compound	space group	system	method	cell volume per atom [Å³ per atom]	measured
Y4N2STe2	C2/m	+0.8% uniaxial strain along [001]	PET-MAD-S 1.6 (machine-learned potential)	24	-
HfTi3CN2	P1, No. 1	uniaxially strained by -1.6% along [100]	HSE06	11	-
TiPtIn	P-62m, No. 189	-	GGA-PBEsol	17	-
Ag3Zn6Ga2BO12	I222	+1.5% biaxial strain in the (010) plane	GGA-PBEsol	12	-
ordered HfSe0.5S0.5	P-3m1, No. 164	-	r²SCAN	18	-
Pb4SnSe5	R-3m	-	GGA-PBEsol	28	-
L12 YPd3	-	-	SCAN	17	volume = 16.74 Å³/atom (diffraction)
Ga2Al4AsSb5	P3m1, No. 156	-	PET-OMAD-S (machine-learned potential)	28	-